First-principles data

We ran r2SCAN meta-GGA on the (201) surface of Nb6RhPd in Pm-3 and found that its surface energy is 2.59 J/m2.
When Mg18Hg17GaS36 in C2 is calculated with r2SCANh, the density is 4.86 g/cm³ and the energy above competing phases is 49 meV/atom.
We ran r2SCAN meta-GGA on titanium monoarsenide (TiAs) in P63/mmc and found that its density is 5.90 g/cm³, its energy above competing phases is -156 meV/atom, its cohesive energy is 4.83 eV/atom and its states at Fermi level is 0.47 per eV per atom.
When Sc4CS2 in R-3m is calculated with r2SCAN meta-GGA, the mean surface energy of the equilibrium shape is 0.93 J/m², the share of the equilibrium shape on its main form of face is 81 %, the flatness of the equilibrium shape is 1.005, the elongation of the equilibrium shape is 1, the sphericity of the equilibrium shape is 0.84 and the formation energy of a 5 nm particle is -1.310 eV per atom.
When Lu2ScNiC4 in Immm is calculated with r2SCAN meta-GGA, the volume is 12.0 Å³/atom.
We ran r2SCAN meta-GGA on the defect chalcopyrite manganese selenogallate(110) surface (remark: may be polar) and found that its surface energy is 0.56 J/m2.
We ran r2SCAN meta-GGA on arsenopyrite-type rhodium diantimonide and found that its magnetic moment is 0.00 μB/atom.
When the hcp scandium(10-13) surface in P63/mmc is calculated with r2SCAN meta-GGA, the work function is 3.10 eV. When Sc (hcp, P63/mmc) is measured, the work function is 3.5 eV.
We ran r2SCAN meta-GGA on Zn2SnS4 in I-42m and found that its density is 3.97 g/cm³, its energy above competing phases is 42 meV/atom and its cohesive energy is 3.30 eV/atom.
When the (110) surface of TaP in I41md is calculated with r2SCAN meta-GGA, the work function is 3.95 eV.
We ran r2SCAN+rVV10 on a neutral Zn vacancy in Ca2Ag5Zn5 in Cmmm and found that its change of the net moment by a vacancy is 0.00 μB.
We ran r2SCAN meta-GGA on Ce3Au2Sb3 in P63/mmc and found that its density is 8.62 g/cm³, its energy above competing phases is -4 meV/atom, its cohesive energy is 4.44 eV/atom and its states at Fermi level is 0.08 per eV per atom.
We ran r2SCAN meta-GGA on W26Os in Im-3m (spin-unpolarized) and found that its formation energy is 0.03 eV/atom.
We ran r2SCAN+rVV10 on gamma-diindium trisulfide and found that its magnetic moment is 0.00 μB/atom.
When Ga4GeSb2Se in I-42m is calculated with HSE06 hybrid DFT, the calculated least direct gap is 0.71 eV and the calculated band gap with spin-orbit coupling is 0.51 eV.
When ZnBeGe2N4 in Pc (carriers: holes) is calculated with HSE06 with spin-orbit coupling where it matters, averaged at 300 K, over all directions, the mean hole mass in HSE06 is 1.11 mₑ.
When ZrCoBC in P4/nmm is calculated with r2SCAN meta-GGA, the formation energy is -0.63 eV/atom.
We ran HSE06 hybrid DFT on Sc4GeS2 in Cmcm and found that its calculated band gap is 0.00 eV.
We ran r2SCAN+rVV10 on thallium cyanamide (Tl2CN2) in P-1 and found that its volume is 19.7 Å³/atom.
We ran r2SCAN+rVV10 on a neutral Ga vacancy in LaGaTe2 in P21/m and found that its change of the net moment by a vacancy is 0.00 μB.
We ran r2SCAN meta-GGA on a F interstitial defect in Hf3Ge2 in P4/mbm and found that its binding energy of one added F atom is 3.56 eV, its volume that one added F atom takes up is 6.3 Å³ and its change of the cell's net moment with one F atom added is 0.00 μB.
We ran r2SCAN meta-GGA on La7TmNb24O72 in Cm and found that its formation energy is -3.11 eV/atom.
We ran r2SCAN meta-GGA on Cu3In in P63/mmc and found that its density is 9.16 g/cm³, its energy above competing phases is 21 meV/atom, its cohesive energy is 3.53 eV/atom and its states at Fermi level is 0.32 per eV per atom.
When the (10-1) surface of Sr2SiS4 in P21/m (atoms: as cut) is calculated with DD-RSH-CAM, as a correction to r2SCAN, the ionisation energy by DD-RSH-CAM is 4.90 eV and the electron affinity by DD-RSH-CAM is 0.11 eV.
We ran r2SCAN meta-GGA on CoHf24Ta24N24 in Fmm2 (spin-unpolarized) and found that its formation energy is -1.15 eV/atom.
When the Cu6TaNbS8(110) surface in P-4m2 is calculated with r2SCAN meta-GGA, the surface energy is 0.49 J/m2.
We ran r2SCAN meta-GGA on Y4As3Se in I4/mmm and found that its formation energy is -1.93 eV/atom.
We ran r2SCAN meta-GGA on SeOF2 in P21 and found that its electronic permittivity by r2SCAN is 3.03.
When Zr8O2N3 in R-3m is calculated with HSE06 hybrid DFT, the formation energy is -1.67 eV/atom.
When Ba3V4O13 in C2/c is calculated with r2SCAN meta-GGA, the static dielectric constant is 9.7. In experiments on Ba3V4O13 (C2/c), the static permittivity is 9.6 (polycrystal, microwave dielectric measurement).
When the SrGa4O7(100) surface in C2/c is calculated with r2SCAN+rVV10, the surface energy is 1.49 J/m2.
We ran r2SCAN meta-GGA on Ag2HgGeSe2S2 in Pc and found that its shear modulus is 14 GPa and its Young's modulus is 39 GPa.